Formula & Space group & System & Functional & Remark & Result & observed \\
\hline
tetragonal Ni$_{8}$PtMn$_{3}$ & P4/mmm & +3.6% (001) biaxial strain & DFT-PBE & - & strain along the (001) plane normal -4.217 % & - \\
orthorhombic GeSi$_{2}$O$_{6}$ & C222 & - & HSEsol & - & calculated bandgap 6.14 eV & - \\
tetragonal NbCrF$_{6}$ & I4/mmm & +3% (001) biaxial strain & MACE-MPA-0+D3(BJ) (machine-learned potential) & - & E(ε) − E(0) 19.90 meV per atom; average in-plane stress (tensile positive) 5.067 GPa & - \\
TaWCo6 & P-6m2 & +1.5% biaxial strain in the (0001) plane, other dimensions held & MACE-MPA-0 (machine-learned potential) & - & E(ε) − E(0) 9.383 meV per atom; average in-plane stress (tensile positive) 8.153 GPa & - \\
marcasite-type ruthenium diantimonide & - & - & DFT-PBEsol & - & lowest q = 0 optical phonon frequency ν$_{opt}$ (minus sign if imaginary) 88.60 cm^-1 & - \\
tetragonal Ni$_{3}$Pd$_{3}$CoMn & P-4m2 & - & MS2 & - & electronic DOS in a window of about ±0.2 eV centered on the Fermi energy 0.524 states/eV per atom; spin polarization around the Fermi energy -44.09 %; maximum local spin moment 3.919 μB & - \\
rhombohedral AlGa$_{3}$P$_{2}$As$_{2}$ & R3m & - & PET-OMat-S (machine-learned potential) & - & volume 22.2 Å^3/atom & - \\
hexagonal HfW$_{2}$TaSe$_{8}$ & P-6m2 & - & PBE+D3(BJ) & - & electronic DOS in a window of about ±0.4 eV centered on the Fermi energy 0.307 states/eV per atom & - \\
trigonal CuAgCl$_{2}$ & P3m1 & - & MACE-MPA-0+D3(BJ) (machine-learned potential) & - & volume 21.9 Å^3/atom & - \\
trigonal AlGaP$_{2}$ & P3m1 & +1.6% strain along the [0001] axis, no transverse cell relaxation & PET-MAD-S 1.6 (machine-learned potential) & - & E(ε) − E(0) 2.786 meV per atom; uniaxial normal stress (compression negative) 2.736 GPa & - \\
hexagonal tungsten disulfide (WS$_{2}$) & P6$_{3}$/mmc & +1% (0001) biaxial strain & PBE0@PBE & - & calculated bandgap 1.99 eV & WS2 (P63/mmc): band gap 1.3 eV (single crystal, p-type) \\
trigonal GaIn$_{2}$AsSb$_{2}$ & P3m1 & pressurized to 1.5 GPa & DFT-PBE & - & volume 31.0 Å^3/atom & - \\
rhombohedral InY$_{3}$N$_{4}$ & R-3m & -0.8% strain applied along the [0001] axis & DFT-r2SCAN & - & strain averaged over the two transverse directions 0.168 % & - \\
KAs4O6I & P6/mmm & +1.5% biaxial strain in the (0001) plane, other dimensions held & SCAN & - & calculated bandgap 2.44 eV & - \\
S & P3121 & - & PBE+D4 & - & energy relative to the Pm-3m phase -422.2 meV per atom & - \\
In2S2Se & Cc & -1.5% biaxial strain in the (001) plane & PET-MAD-S 1.6 (machine-learned potential) & - & E(ε) − E(0) 4.720 meV per atom; average in-plane stress (tensile positive) -2.166 GPa & - \\
cubic tin disulfide (SnS$_{2}$) & Fd-3m & -0.5% (001) biaxial strain & DFT-PBE & without LO-TO splitting & ω$_{max}$(Γ) 305 cm^-1 & unstrained SnS2 (P-3m1): highest zone-centre phonon 339 cm⁻¹ (single crystal, room-temperature far-infrared reflectivity) \\
tetragonal GaInCdSe$_{4}$ & I-4 & under biaxial strain of -4.5% in the (110) plane, other dimensions fixed & DFT-r2SCAN & - & reciprocal of the direction-averaged inverse hole effective mass 0.286 m0; E(ε) − E(0) 34.77 meV per atom; average in-plane stress (tensile positive) -4.867 GPa & - \\
hexagonal MoZrN$_{2}$ & P-6m2 & - & DFT-PBEsol & - & ΔH$_{f}$ -1.11 eV atom⁻¹ & - \\
cubic LaBaLiTeO$_{6}$ & F-43m & - & DFT-PBE & - & m$_{e}$* 1.02 m0 & - \\
monoclinic Sn$_{4}$Cu$_{3}$Au & C2/m & - & DFT-r2SCAN & doubtful: it includes the strain energy of another functional's geometry & ΔH$_{f}$ -0.02 eV atom⁻¹ & - \\
ilmenite-type zinc metasilicate & - & - & PBEsol+D3(BJ) & - & ΔH$_{f}$ -2.45 eV atom⁻¹ & ZnSiO3 (phase not stated): formation enthalpy -1260 kJ/mol, or -2.612 eV/atom (298 K) \\
Eu2In2O5 & Pbam & - & PBE+U & - & cell length a 5.855 Å; unit-cell parameter b 11.84 Å; lattice parameter c 4.134 Å & - \\
rhombohedral RbO$_{3}$Cl & R3m & -0.8% strain applied along the [1-100] axis & PBE+D3(BJ) & - & mean electronic dielectric constant ε$_{∞}$ 2.292; directionally averaged long-wavelength refractive index 1.514 & unstrained RbO3Cl (R3m): refractive index 1.572 (at 589 nm, in the basal plane) \\